Calculated properties

compound & symmetry & case & functional & remark & result & expt. \\
\hline
SrGd2BeO5(100) surface & Pna2_1, #33 & - & DFT (r2SCAN) & may be polar & surface formation energy 1.5 J m-2 & - \\
BiSnSe2F & P4/nmm, #129 & - & r²SCAN+rVV10 & - & net magnetization 0.0 Bohr magnetons per atom & - \\
CuAlTe2 & I-42d & - & r²SCAN+rVV10 & - & cell volume per atom 27 Å³ per atom & - \\
BaGa4O7(111) surface & C2/c, #15 & - & DFT (r2SCAN) & perhaps lowered by a distortion & surface formation energy 1.1 J m-2 & - \\
BaNb2V2O11 & R-3m, #166 & - & DFT (r2SCAN) & - & enthalpy of formation -2.9 eV atom⁻¹ & - \\
Sr2Fe2Ge2N & C2/m & - & DFT (r2SCAN) & - & modulus of rigidity 39 GPa; Young modulus 95 GPa & - \\
CaSnF6 & R-3, #148 & - & r²SCAN+U & - & enthalpy of formation -3.3 eV atom⁻¹ & - \\
Nb6OsAl & Pm-3, #200 & - & DFT (r2SCAN) & - & enthalpy of formation -0.3 eV atom⁻¹ & - \\
Ta4V9 & R-3m, #166 & - & DFT (r2SCAN) & - & enthalpy of formation -0.1 eV atom⁻¹ & - \\
ZrGeTe3 & Pnma, #62 & - & hybrid DFT (HSE06) & - & calculated VBM–CBM gap 0.4 eV & - \\
cinnabar-type HgSe & P3221 & - & r²SCAN+rVV10 & - & net magnetization 0.0 Bohr magnetons per atom & - \\
Hf2CdBi2(001) surface & I4/mmm, #139 & - & DFT (r2SCAN) & - & surface formation energy 0.1 J m-2 & - \\
BiGaTeO6 & P312, #149 & - & DFT (r2SCAN) & - & static dielectric constant ε0 24 & - \\
Pt7CdGe2(001) surface & I4/mmm, #139 & - & DFT (r2SCAN) & - & surface formation energy 1.4 J m-2 & - \\
Co4Ni5(301) surface & I4/mmm, #139 & - & DFT (r2SCAN) & - & surface formation energy 2.2 J m-2 & - \\
Ga4SnSb2Se & I-42m, #121 & phosphorus substitutional on selenium (P(Se)) & a hydrogen-like model (on r²SCAN+rVV10's band mass) & a hydrogen-like estimate & acceptor level above the VBM 0.02 eV; depth ΔE of the deepest defect level from the closer of Ec and Ev 0.02 eV & - \\
PaScTc2 & Fm-3m, #225 & - & r²SCAN+rVV10 & - & D_calc 10.78 g/cm^3; E_hull (compound itself excluded from the hull) -37 meV atom⁻¹; cohesive energy 6.44 eV atom⁻¹; electronic density of states at the Fermi level N(EF) 0.65 per eV per atom & - \\
Mg2Si5N8 & Cc, #9 & - & hybrid DFT (HSE06) & - & calculated smallest direct gap 4.78 eV & - \\
Ga2Te5 & I4/m, #87 & - & r²SCAN+rVV10 & no self-trapped carrier was found & energy gain on self-trapping of an excess electron 0.00 eV; EST (electron localised on a metal or metalloid) 0.00 eV & - \\
ordered Na2Se0.5S0.5(101) surface & P4/mmm, #123 & - & DD-RSH-CAM, as a correction to r²SCAN+rVV10 & - & DD-RSH-CAM ionization potential 5.22 eV; electron affinity (EA) from the DD-RSH-CAM hybrid functional 0.48 eV & - \\
ScMg2Rh3 & P-3m1, #164 & - & DFT (r2SCAN) & - & D_calc 7.28 g/cm^3; E_hull (compound itself excluded from the hull) -7 meV atom⁻¹; cohesive energy 4.69 eV atom⁻¹; electronic density of states at the Fermi level N(EF) 0.40 per eV per atom & - \\
GdRhTe & F-43m & (210) surface & DFT (r2SCAN) & - & surface formation energy 1.0 J m-2 & - \\
HfZr4N(20-21) surface & P6_3/mmc, #194 & - & DFT (r2SCAN) & - & surface formation energy 1.9 J m-2 & - \\
LuZn3N3(10-10) surface & P6_3/mmc, #194 & - & DFT (r2SCAN) & - & ionization energy 4.0 eV & - \\
SrGa2As2(210) surface & P2/m, #10 & - & the study of adsorption in HSE06+D4 (starting from r²SCAN's structures) & - & O* adsorption energy ΔE_ads (hybrid DFT, HSE06+D4) -0.21 eV; S* adsorption energy ΔE_ads (hybrid DFT, HSE06+D4) -0.77 eV; HSE06-D4 adsorption energy of O relative to that of S 0.556 eV & - \\
MoB & P-6m2, #187 & - & DFT (r2SCAN) & - & enthalpy of formation 0.1 eV atom⁻¹ & MoB (I41/amd): formation enthalpy = -103.9 kJ/mol (powder, 298 K) \\
Mo & Im-3m & - & DFT (LDA) & - & calculated VBM–CBM gap 0.0 eV & band gap = 0 eV (a metal, no gap) \\
Cu2HgSiTe4 & I-4, #82 & - & r²SCAN+rVV10 & with most of the surface rearranged & area-averaged γ of the equilibrium crystal shape (ECS) 0.47 J m-2; flatness of the crystal's equilibrium form 1; degree of elongation of the equilibrium particle shape 1.07; nanoparticle formation energy (size 5 nm) -0.004 eV atom⁻¹ & - \\
HoNiSi2(001) surface & Cmcm, #63 & no spin & DFT (r2SCAN) & - & surface formation energy 1.5 J m-2 & - \\
Cu5Au6(100) surface & Immm, #71 & - & RPBE & - & surface formation energy 0.8 J m-2 & - \\
La7Rh3 & P6_3mc, #186 & - & DFT (r2SCAN) & - & D_calc 7.24 g/cm^3; E_hull (compound itself excluded from the hull) -15 meV atom⁻¹; cohesive energy 4.96 eV atom⁻¹; electronic density of states at the Fermi level N(EF) 1.04 per eV per atom & - \\
LaPd2Ge2 & I4/mmm, #139 & - & DFT (r2SCAN) & - & net magnetization 0.0 Bohr magnetons per atom & - \\